We ran r²SCAN+rVV10 on a (0 0 1)-oriented Nb₄Sb₃Se₄S₄ surface in P1̄ and found that its E_vac − EF is 5.9 eV.
When Ga₄Si₉P₁₀Te₃ in Pm3̄ is calculated with HSE, the calculated direct band gap is 0.92 eV.
We ran r²SCAN on Mn₃Si₅ in P4̄n2 and found that its formation energy per atom is -0.2 eV atom⁻¹.
When Nb₅S₈ in P312 is calculated with r²SCAN+rVV10 (remark: the magnetic order is undecided), the total magnetic moment per atom is 0.0 μ_B/atom.
We ran r²SCAN on ScInAl₂O₆ in P3̄m1 and found that its calculated direct band gap is 3.57 eV.
We ran r²SCAN on L12 Pt₃Al and found that its formation energy per atom is -0.7 eV atom⁻¹. In experiments on Pt3Al (P4/mbm), the formation enthalpy is -280 kJ/mol (quoted from the de Boer 1988 and Pretorius 1991 compilations).
When the (001) surface of Li2Mg3W5N10 in Cmcm is calculated with the study of adsorption in HSE06 (starting from r²SCAN's structures), the HSE06 adsorption energy of Cl is -2.76 eV.
When CaHf₂TiRu₄ in R3̄m is calculated with r²SCAN, the bulk elastic modulus is 166 GPa.
We ran r²SCAN on WPt₃ in Cm and found that its average volume per atom is 15 Å³ per atom.
When Li₃VO₄ in Pmn2₁ is calculated with r²SCAN, the D_calc is 2.69 g/cm^3, the energy relative to the most stable decomposition products is -154 meV atom⁻¹ and the crystal binding energy relative to isolated atoms is 5.15 eV atom⁻¹.
We ran r²SCAN on a (1 2 1)-oriented SrTi₂O₅ surface in Pbam and found that its γ_surf is 1.1 J/m^2.
When PdCu₄₇Ge₆ in P1 is calculated with r²SCAN, the formation energy per atom is 0.0 eV atom⁻¹.
We ran HSE on Ba₃HfO₅ in I4/mcm and found that its formation energy per atom is -2.9 eV atom⁻¹.
We ran r²SCAN+rVV10 on HfSb₅Se₁₂ in P1̄ and found that its total magnetic moment per atom is 0.0 μ_B/atom.
When NaHf₂Al₃C₃Sb₂ in P6₃/mmc is calculated with r²SCAN, the average volume per atom is 16 Å³ per atom.
When a (112̄0)-oriented Pt₃Au₃Zn₂Al₄ surface in P3̄m1 is calculated with r²SCAN, the γ_surf is 1.0 J/m^2.
When Sr₂Cu₂MgTiS₆ in P2₁/c is calculated with r²SCAN+rVV10, the total magnetic moment per atom is 0.0 μ_B/atom.
We ran r²SCAN on anti-NiAs-type NbN and found that its average volume per atom is 11 Å³ per atom. As measured, NbN (P63/mmc) has a volume of 10.55 Å³/atom (diffraction).
When the (110) surface of CaNiGe2O6 in C2/c is calculated with r²SCAN+U, the γ_surf is 0.9 J/m^2.
We ran r²SCAN on CaRhPdSi in Cmcm and found that its average volume per atom is 18 Å³ per atom.
We ran r²SCAN on the (001) surface of SrNd2Ga2O7 in P21/c (remark: 4f levels left out) and found that its valence band maximum below the vacuum level is 6.2 eV.
We ran HSE on MgHg₂Cd₈ReS₁₂ in P1 and found that its calculated energy band gap is 0.0 eV.
We ran r²SCAN+rVV10 on KPbCl₃ in Pnma and found that its average volume per atom is 31 Å³ per atom.
When Bi₄Te₃Se₃ in R3m is calculated with HSE06+D3, the formation energy per atom is -0.4 eV atom⁻¹.